Computed values

At the HISS level, the neutral Rb vacancy (VRb) (site 1 of 2) in cesium rubidium yttrium iodide (CsRb2YI6) (space group R3, no. 146) (30-atom supercell) shows a calculated largest gap near EF of 4.578 eV, a calculated highest occupied to lowest unoccupied eigenvalue gap of 0.000 eV, a total magnetic moment per cell of 1 μB and a maximum local spin moment of 0.125 μB.
At the B3PW91 level, Hg substituting for In in Sc2InGaN4 (space group R3m) (1 in 4) shows a calculated largest gap near EF of 1.275 eV, a calculated highest occupied to lowest unoccupied eigenvalue gap of 0.000 eV, a total magnetic moment per cell of 1 μB and a maximum local spin moment of 0.153 μB.
According to DFT-HSE06, magnesium cadmium zinc oxide (Mg2CdZn5O8) (space group P3m1, no. 156) has a calculated largest gap near EF of 1.710 eV and a calculated highest occupied to lowest unoccupied eigenvalue gap of 1.710 eV.
According to v2-sregTM, Rb incorporated on the Cs sublattice (RbCs) in Cs2PtSSe (space group Imm2, no. 44) (12.5% Rb substitution) has a calculated largest gap near EF of 1.276 eV and a calculated highest occupied to lowest unoccupied eigenvalue gap of 1.276 eV.
According to B1WC, barium titanium fluoride (BaTiF5) (space group C2/c, no. 15) has a calculated largest gap near EF of 4.759 eV, a calculated highest occupied to lowest unoccupied eigenvalue gap of 2.532 eV and a maximum local spin moment of 0.903 μB.
At the DFT-r2SCAN level, Sb substituting for Te in W2Se3Te (space group P2/m) (1 in 4) shows a calculated largest gap near EF of 0.933 eV and a calculated highest occupied to lowest unoccupied eigenvalue gap of 0.000 eV.
According to HISS, the neutral O vacancy (VO) in lithium strontium silver oxide (LiSr2AgO4) (space group P4/mmm, no. 123) (32-atom supercell) has a calculated largest gap near EF of 1.747 eV and a calculated highest occupied to lowest unoccupied eigenvalue gap of 1.747 eV.
At the M05 level, AlAsGa3P3 (space group Pmm2, no. 25) shows a calculated largest gap near EF of 2.949 eV and a calculated highest occupied to lowest unoccupied eigenvalue gap of 2.949 eV.
According to DFT-HSE06, B incorporated on the Ge sublattice (BGe) in GeNiZr half-Heusler (1 out of 8) has a calculated largest gap near EF of 0.737 eV and a calculated highest occupied to lowest unoccupied eigenvalue gap of 0.000 eV.
At the DFT-HSE06 level, a neutral Se-on-Bi antisite in Bi2InSe4I (space group C2/m) (24-atom cell) shows a calculated largest gap near EF of 0.734 eV and a calculated highest occupied to lowest unoccupied eigenvalue gap of 0.000 eV.
According to DFT-HSE06, Cl16Cs6Ir3Na3O2 (space group P1, no. 1) (mid pair) has a calculated largest gap near EF of 2.096 eV, a calculated highest occupied to lowest unoccupied eigenvalue gap of 2.096 eV, a total magnetic moment per cell of 2 μB, a maximum local spin moment of 0.545 μB and a defect pairing energy (negative when pairing is favourable) of -0.019 eV.
When undoped HgO (Pnma) is measured, the band gap is 2.2 eV (at an unstated temperature). According to SOGGA11-X, Co incorporated on the Hg sublattice (CoHg) in hexagonal HgO (16.7% Co substitution) has a calculated largest gap near EF of 3.824 eV, a calculated highest occupied to lowest unoccupied eigenvalue gap of 3.824 eV, a total magnetic moment per cell of 3 μB and a maximum local spin moment of 2.730 μB.